How well do first-principles methods describe Ag2SeO3 (P21/c)?

Formation energy
- calculated, r²SCAN: -0.561 eV/atom
- calculated, HSE: -0.488 eV/atom
- calculated, the learned potential PET-MAD, at its own relaxed structure and not DFT's: -0.55 eV/atom
- calculated, r2SCAN+rVV10: -0.593 eV/atom
- expt.: -87.3 kcal/mol, or -0.631 eV/atom (formation enthalpy, 298 K)
- expt.: -365.44 kJ/mol, or -0.63126 eV/atom (formation enthalpy)
- expt.: -363.44 kJ/mol, or -0.6278 eV/atom (formation enthalpy, 298.15 K, solution calorimetry)

Band gap
- calculated, r²SCAN: 2.21 eV
- calculated, HSE: 3.35 eV
- calculated, DD-RSH-CAM with spin-orbit coupling: 4.50 eV
- calculated, r2SCAN+rVV10: 2.17 eV
- expt.: 3.72 eV (powder, diffuse reflectance)

Density
- calculated, r²SCAN: 6.53 g/cm³
- calculated, HSE: 6.13 g/cm³
- calculated, r2SCAN+rVV10: 6.75 g/cm³
- expt.: 5.93 g/cm³ (298 K)